Calculated properties

Experiment gives Si3N4 (amorphous) a band gap of 5.0 eV (approximate value). When willemite-II Si3N4 (I-43d) is calculated with HSE06@PBE, the calculated widest gap near the Fermi level is 5.488 eV and the calculated gap between filled and empty levels is 5.488 eV.

When a neutral H interstitial in MgCdSe2 (P3m1) (36-atom cell) is calculated with hybrid DFT (HSE06), the calculated widest gap near the Fermi level is 1.613 eV, the calculated gap between filled and empty levels is 0.140 eV and the largest spin moment on one atom is 0.154 μB.

In experiments on unstrained WSe2 (P63/mmc), the band gap is 1.2 eV (indirect). We ran r²SCAN0 on 2H-tungsten diselenide (P63/mmc, No. 194) (ε_biaxial = +0.8%, strain plane (0001)) and found that its calculated widest gap near the Fermi level is 2.188 eV and its calculated gap between filled and empty levels is 2.188 eV.

We ran DFT (PBEsol) on a tantalum-on-tungsten substitution in MoO6W (P4mm, No. 99) (on 1 of 4 sublattice sites) and found that its calculated widest gap near the Fermi level is 0.505 eV and its calculated gap between filled and empty levels is 0.000 eV.

In the lab, MoS2Se2W (alloy, P63/mmc) shows an optical gap of 1.74 eV (nanostructure, UV-Vis absorbance). When neutral antisite sulfur on the selenium sublattice (site 4 of 4) in MoS2Se2W (P1, No. 1) (cell size N_atoms = 24) is calculated with PBE0@PBE, the calculated widest gap near the Fermi level is 1.978 eV and the calculated gap between filled and empty levels is 1.978 eV.

When a neutral aluminum vacancy (next to 4 As) in Al5As4P (I-4, No. 82) (cell size N_atoms = 30) is calculated with DFT (LDA) (remark: doubtful: the moment doesn't fit the electron count, so bands are partly filled on this k-mesh), the calculated widest gap near the Fermi level is 1.273 eV and the calculated gap between filled and empty levels is 0.000 eV.

When a zinc-on-aluminum substitution in Al2GaInN4 (P-42m, No. 111) (on 1 of 8 sublattice sites) is calculated with DFT (PBEsol), the calculated widest gap near the Fermi level is 1.648 eV and the calculated gap between filled and empty levels is 0.000 eV.

When a lead-on-silicon substitution (site 3 of 3) in C5GeSi6 (P31m, No. 157) (on 1 of 18 sublattice sites) is calculated with DFT (PBE), the calculated widest gap near the Fermi level is 1.174 eV and the calculated gap between filled and empty levels is 1.174 eV.

Experimentally, Zn0.8Mg0.2O (alloy, wurtzite, P63mc) has an optical gap of 3.75 eV (film, 300 K, nominal composition, Mg fraction 0.1725 by EDX, Tauc plot of absorption). We ran HSE06@PBE on a neutral oxygen vacancy (site 2 of 5) in MgO5Zn4 (R3m, No. 160) (cell size N_atoms = 30) and found that its calculated widest gap near the Fermi level is 1.284 eV and its calculated gap between filled and empty levels is 1.284 eV.

We ran r²SCANh on a neutral hafnium interstitial in HfO10Sc4Zr (Pm, No. 6) (cell size N_atoms = 32) (remark: doubtful: the moment doesn't fit the electron count, so bands are partly filled on this k-mesh) and found that its calculated widest gap near the Fermi level is 3.082 eV, its calculated gap between filled and empty levels is 0.000 eV, its net spin moment of the cell is 1.5 μB and its largest spin moment on one atom is 0.223 μB.

When an antimony-on-selenium substitution in SSeTeZn3 (P3m1, No. 156) (on 1 of 4 sublattice sites) is calculated with PBE0 (remark: doubtful: the k-mesh, or the interpolation on it, may be too coarse), the calculated widest gap near the Fermi level is 1.302 eV.

When undoped PbO (orthorhombic beta, Pbcm) is measured, the band gap is 2.5 eV. When a neutral oxygen vacancy in beta-lead(II) oxide (cell size N_atoms = 32) is calculated with HSE06@PBE, the calculated widest gap near the Fermi level is 1.596 eV and the calculated gap between filled and empty levels is 0.980 eV.